1. TiNbCN [P4/mmm]: r2SCAN density of states within about 0.4 eV of the Fermi level 0.382 states/eV per atom
2. SnSi4C5 [Cm]: optB88-vdW formation energy 0.0 eV/atom
3. orthorhombic Na3Sb (trisodium antimonide) [Cmcm, no. 63], Bi incorporated on the Sb sublattice, -1.2% biaxial strain in the (11-20) plane, 1/8 doping: PET-OMat-S+D3(BJ) (machine-learned potential) substitution energy 0.3 eV
4. Ga6PN5 [Cm]: PBEsol (remark: doubtful) static dielectric constant 13
5. orthorhombic strontium tin oxide [Pnma, no. 62], (100) surface plane, 11.6 Å thin film: PBEsol (remark: doubtful: it includes the strain energy of another functional's geometry) surface energy 1.3 J/m2
6. trigonal NbW2C2N [P3m1, no. 156], neutral native C interstitial, 24-atom simulation cell, with respect to the elemental phases: SevenNet-l3i5 (machine-learned potential) formation energy 4.3 eV
7. tetragonal LaNi2Ge2 [I4/mmm, no. 139], (100) surface plane, 8.3 Å thin film: PET-MAD-S 1.6 (machine-learned potential) surface energy 1.3 J/m2
8. orthorhombic ordered Sc0.75In0.25N [Fmmm, no. 69], O incorporated on the N sublattice (site 2 of 3), 1/16 substitution: PBE lattice constant a 6.433 Å, lattice constant b 9.121 Å, lattice constant c 12.92 Å, mean distance from the doped site to its 6 nearest neighbours 2.331 Å, change in volume per atom -0.239 %
9. monoclinic KCu3S2 [C2/m, no. 12], (100) surface plane, 19.8 Å thin film: PBEsol electron affinity 3.1 eV
10. Zr6CN5 [P2/m], neutral Zr vacancy (site 2 of 4), 24-atom cell, from the pure elements: LDA (remark: doubtful: it includes the strain energy of another functional's geometry) formation energy 4.8 eV
11. cubic scandium dodecaboride, (001) surface plane, 11.1 Å thin film: PET-MAD-S 1.6 (machine-learned potential) surface energy 3.8 J/m2
12. hexagonal lithium iodate, N incorporated on the O sublattice, N doping level: 16.7%: PBEsol net spin moment of the cell 1 μB, largest spin moment on one atom 0.523 μB
13. CoPdNiSi6 [Imm2]: MACE-MPA-0 (machine-learned potential) shear modulus (Hill average) 32.15 GPa, Young's modulus (Hill average) 90.25 GPa, Poisson's ratio (Hill average) 0.404, longitudinal speed of sound in a polycrystal 6.229 km/s, transverse speed of sound in a polycrystal 2.506 km/s, elastic Debye temperature 349.4 K
14. tetragonal Sr2ZnMoO6 [I4/m, no. 87], Ta incorporated on the Mo sublattice, 1/4 substitution: HSE06+D3(BJ) calculated widest gap near the Fermi level 3.145 eV, calculated gap between filled and empty levels 0.000 eV, largest spin moment on one atom 0.134 μB [experiment: undoped Sr2ZnMoO6 (I4/m): band gap 2.7 eV (powder, diffuse reflectance)]
15. TiS2, As substituting for S in a sheet, 1 in 24: PBE lattice constant a 3.406 Å, height between the outermost atoms 3.100 Å, mean distance from the doped site to its 3 nearest neighbours 2.619 Å, change in area per atom -0.372 %
16. trigonal MgGeN2 (magnesium germanium nitride) [P3m1, no. 156], (11-20) surface plane, 4.8 Å thin film: PBEsol ionization potential 5.3 eV